DFT results

CdHg$_3$Br$_8$ in P-42m, no. 111, under biaxial strain of +2% in the (001) plane, other dimensions fixed; PBE+D3(BJ); theoretical band gap: 1.5 eV
LiFeP in P4/nmm, no. 129, +4.5% strain along the [110] axis, no transverse cell relaxation; TPSS; density of states within about 0.2 eV of the Fermi level: 0.491 states/eV per atom
CuCo in P-6m2, no. 187; MACE-MPA-0 (machine-learned potential); formation energy: 0.1 eV/atom
NbSeTe in P3m1, -3.6% biaxial strain in the (0001) plane; PBE+D3(BJ); lattice constant a: 3.395 Å; lattice constant c: 26.48 Å; density: 7.524 g/cm³; mean distance to the nearest neighbour: 2.659 Å; shortest distance from Se to its first shell of neighbours: 2.573 Å; longest distance from Se to its first shell of neighbours: 2.596 Å
cubic strontium titanium trioxide in Pm-3m, no. 221, ε$_{biax}$ = +1% in the (110) plane; rigid-ion Morse (force field); energy relative to the unstrained cell: 2.605 meV/atom; mean in-plane stress, positive in tension: 3.406 GPa
Zr$_3$PtS$_8$ in R-3m, no. 166; PBE (remark: doubtful); mean electronic relative permittivity: 10.09; long-wavelength refractive index (mean over directions): 3.176
Mg$_2$TiGeO$_6$ in R3, no. 146, +0.8% [0001] uniaxial strain; PBEsol; electron effective mass: 1.35 m_e
CsGaS$_2$-mC16; PET-OMAD-S (machine-learned potential); volume: 30 Å³/atom [experimental value: volume 30.83 Å³/atom (diffraction)]
ilmenite-type NaNbO3 in R-3, +1% uniaxial strain along [11-20]; PBE; volume: 13 Å³/atom [experimental value: unstrained NaNbO3 (R-3): volume 12.83 Å³/atom (diffraction)]
MnCu$_6$Fe$_2$F$_{18}$ in P321, no. 150; PBE+U; largest spin moment on one atom: 4.660 μB
bcc titanium; PBEsol; density: 4.836 g/cm³; mean distance to the nearest neighbour: 2.774 Å; lattice constant a: 3.203 Å; shortest distance from Ti to another atom: 2.774 Å [experimental value: density 4.4 g/cm³ (β, bcc, high-temperature phase), a = 3.32 Å (β, bcc, above 880 C)]
MnB2 in P6/mmm; WC (remark: not the ground state); theoretical band gap: 0.0 eV [experimental value: band gap 0 eV (a metal, no gap)]
Ga2AlN3 in Cc; PBEsol (remark: doubtful: it includes the strain energy of another functional's geometry); energy relative to the Imm2 order: -0.433 meV/atom
rock-salt vanadium(IV) carbide in Fm-3m, no. 225; PBE; volume: 9 Å³/atom [experimental value: volume 9.14 Å³/atom (diffraction)]
HgMnAl$_4$Se$_8$ in F-43m, no. 216; PBEsol (remark: not the ground state); electron effective mass: 0.07 m_e
Ru$_2$N in I4$_1$/amd, no. 141; PET-OMAD-S (machine-learned potential); volume: 11 Å³/atom
Sc$_5$AlN$_6$ in P31m, no. 157; PBE; theoretical smallest direct gap: 0.752 eV
GeBiSbS$_4$ in I-4m2, no. 119; SevenNet-0 (machine-learned potential); volume: 25 Å³/atom
ZrAgZnC$_2$ in I-4m2, no. 119, ε$_{biax}$ = -2.4% in the (001) plane; PBE; lattice constant a: 3.960 Å; lattice constant c: 11.84 Å; density: 5.163 g/cm³; mean distance to the nearest neighbour: 2.118 Å; shortest distance from C to its first shell of neighbours: 2.089 Å; longest distance from C to its first shell of neighbours: 2.163 Å
orthorhombic tridymite (SiO2) in C2221, +1% biaxial strain in the (001) plane; PBEsol; theoretical band gap: 5.4 eV [experimental value: unstrained SiO2 (amorphous, fused silica): band gap 8.9 eV]
ScInGa$_2$O$_6$ in R3, no. 146; MACE-MPA-0 (machine-learned potential); elastic constant C44: 69.90 GPa; Poisson's ratio (Hill average): 0.319; longitudinal speed of sound in a polycrystal: 6.845 km/s; transverse speed of sound in a polycrystal: 3.531 km/s; elastic Debye temperature: 525.1 K
Sn2GeSiO8 in Cmm2; PBEsol; lattice constant a: 6.407 Å; lattice constant b: 6.422 Å; lattice constant c: 6.027 Å; density: 6.241 g/cm³; mean distance to the nearest neighbour: 1.874 Å
Cd2SSe in R3m; PBEsol (remark: doubtful); mean electronic relative permittivity: 7.544; long-wavelength refractive index (mean over directions): 2.747 [experimental value: Cd2SSe (alloy, P63mc): refractive index 2.35 (film, transmission)]
HfMoS5 in I4mm; r2SCAN+rVV10; density of states within about 0.2 eV of the Fermi level: 0.500 states/eV per atom